DFT results

AsSeI in P21/c, monoclinic by r²SCAN+rVV10 → net magnetization 0.0 Bohr magnetons per atom
ReSc6Sb2 in P-62m, hexagonal by DFT (PBE) → formation energy -0.6 eV per atom
ThPo in Pm-3m, cubic by r2SCAN meta-GGA → mass per unit volume 11.87 g/cm3, energy relative to competing phases -58 meV atom⁻¹, E_coh 4.96 eV per atom, DOS(E_F) 0.45 per eV per atom
α-La2S3 by r²SCAN+rVV10 → volume 25 A^3/atom; vs experimental value: volume 25.78 Å³/atom (diffraction)
ScI3 in P63/mmc by r²SCAN+rVV10 → mass per unit volume 3.95 g/cm3, energy relative to competing phases 143 meV atom⁻¹, E_coh 3.44 eV per atom; vs experimental value: ScI3 (R-3): density 4.65 g/cm³, cohesive energy 3.23 eV per atom (heats of formation)
CoCuLi2O4 in P2/m, monoclinic by r²SCAN+U → mass per unit volume 5.02 g/cm3
NaPdCd2 in Fm-3m by r2SCAN meta-GGA → net magnetization 0.0 Bohr magnetons per atom
TlI-type SnS by vdW-DF-cx → volume 23 A^3/atom; vs experimental value: SnS (Pnma): volume 24.19 Å³/atom (diffraction)
Y8C3I9 in C2/m, monoclinic by r²SCAN+rVV10 (remark: the magnetic order is undecided) → net magnetization 0.0 Bohr magnetons per atom
Sc2PCl2 in P-3m1, trigonal by r2SCAN meta-GGA → electron-phonon resistivity at 300 K 27 μΩ-cm
GaBa2SbO6 in Fm-3m, cubic by an independent-particle absorption spectrum (r²SCAN, shifted to HSE06's gap) → E(α = 1 μm⁻¹) 2.56 eV, IPA optical dielectric constant 4.17, variation of the optical absorption onset with polarisation 0.00 eV, theoretical energy of the absorption threshold above the fundamental gap 0.41 eV
PbGa6Si4 in R-3c, rhombohedral by r²SCAN, harmonic → lowest optical phonon frequency ω_opt(Γ) in r2SCAN (< 0 if imaginary) -114 cm-1, largest vibrational wavenumber at the Brillouin-zone centre (r2SCAN, LO shift omitted) 367 cm-1, minimum r2SCAN phonon frequency at cell-doubling zone-boundary points (negative if imaginary) -115 cm-1, most negative vibrational frequency with the r2SCAN meta-GGA (0 if all frequencies are real) -115 cm-1, phonon cutoff frequency from r2SCAN 367 cm-1